compound & space group & case & measured & functional & remark & result \\
\hline
Tl3Bi2O4I3 & P4/mmm & - & - & HSE06 & - & theoretical smallest valence-to-conduction band separation at the same k-point 2.25 eV \\
UO(OH)Cl·H$_2$O & No. 1 & - & - & r2SCAN+rVV10 & - & volume per atom 12.2 Å³ per atom \\
H$_3$LiMg & No. 148 & - & - & r²SCAN & - & volume per atom 9.6 Å³ per atom \\
Cl$_4$OZr$_4$ & No. 166 & - & - & r2SCAN+D4 & - & theoretical density 4.53 g/cm³; energy relative to competing phases 1 meV atom⁻¹; DOS(E$_F$) 0.25 per eV per atom \\
O$_4$OsTl & No. 88 & - & - & r²SCAN & - & volume per atom 18.1 Å³ per atom \\
LiOH·H$_2$O & No. 8 & - & - & r2SCAN+D4 & - & theoretical smallest valence-to-conduction band separation at the same k-point 3.85 eV \\
HgTiTe2 & P-3m1 & - & - & r²SCAN & - & E$_f$ -0.59 eV per atom \\
BiLiMgPd & No. 216 & - & - & r²SCAN & - & E$_f$ -0.47 eV per atom \\
BaCoO$_6$Si$_2$ & No. 15 & - & - & r2SCAN+U & - & volume per atom 14.2 Å³ per atom \\
HfTeTi & No. 12 & no spin & - & r2SCAN+rVV10 & - & E$_f$ -0.53 eV per atom \\
antifluorite SiSr$_2$ & - & - & - & a fit to the RPA's screening (on r2SCAN's bands) & - & inverse screening radius 1.10 Å⁻¹ \\
Cs$_2$F$_6$S & No. 160 & no spin & - & r²SCAN & - & theoretical band gap 4.41 eV \\
B$_2$Ta & No. 194 & - & B2Ta (P6/mmm): formation enthalpy = -189 kJ/mol (at 298 K, by fluorine bomb calorimetry) & PBE & - & E$_f$ -0.67 eV per atom \\
EuGa2Se4 & Cccm & - & - & r2SCAN+rVV10 & the magnetic order is undecided & maximum local magnetic moment 6.90 μ_B; net magnetization 0.45 T; magnitude of the spin polarisation of the Fermi-level density of states 89 %; magnetic energy difference ΔE = E$_{other}$ − E$_{FM}$ (lowest-energy other order) 0.0 meV per magnetic atom \\
Ce$_2$CoIn$_8$ & No. 123 & - & - & PBE & - & maximum local magnetic moment 0.74 μ_B; net magnetization 0.00 T; magnitude of the spin polarisation of the Fermi-level density of states 0.0 %; magnetic energy difference ΔE = E$_{other}$ − E$_{FM}$ (lowest-energy other order) -1 meV per magnetic atom \\
Be$_2$IrPt & No. 225 & - & - & PBE & - & volume per atom 11.2 Å³ per atom \\